Computed values

## CoPb2TeO6 [Fm-3m]
r²SCAN results
remark: not the ground state
volume: 13 Å^3/atom
observed: volume = 12.82 Å³/atom (diffraction)

## monoclinic AlGa2InO6 [Cm], +0.8% biaxial strain in the (001) plane
GGA-PBE results
volume: 12 Å^3/atom

## rhombohedral perovskite CrLaO3
GGA-PBE results
volume: 12 Å^3/atom
observed: volume = 11.79 Å³/atom (diffraction)

## tetragonal W2Ta3C5 [I4/mmm], +1.6% biaxial strain in the (001) plane
GGA-PBE results
volume: 11 Å^3/atom

## hexagonal ReTiSe4 [P-6m2], at 1.5 GPa
rev-vdW-DF2 results
volume: 20 Å^3/atom

## orthorhombic Sn4CoTh [Cmcm]
PET-OMat-S (machine-learned potential) results
remark: doubtful: it relaxed to a cell whose proportions differ from the given one's by over 8%
volume: 24 Å^3/atom

## BaSi [Cmcm], -1.5% biaxial strain in the (001) plane
GGA-PBEsol results
volume: 30 Å^3/atom
observed: unstrained BaSi (Cmcm): volume = 30.97 Å³/atom (diffraction)

## hexagonal AgY6Li [P-6m2]
r²SCAN results
volume: 29 Å^3/atom

## orthorhombic BaSiO3 [Amm2]
GGA-PBEsol results
volume: 13 Å^3/atom

## 2H-GaSb
GGA-PBE results
volume: 30 Å^3/atom

## trigonal MoWS2Se2 [P-3m1], -0.5% uniaxial strain along [1-100]
PBE+D3(BJ) results
volume: 18 Å^3/atom

## tetragonal Nb2MgO6 [P-421m], +1.5% uniaxial strain along [110]
MACE-MPA-0 (machine-learned potential) results
volume: 12 Å^3/atom
observed: unstrained Nb2MgO6 (Pbcn): volume = 11.31 Å³/atom (diffraction)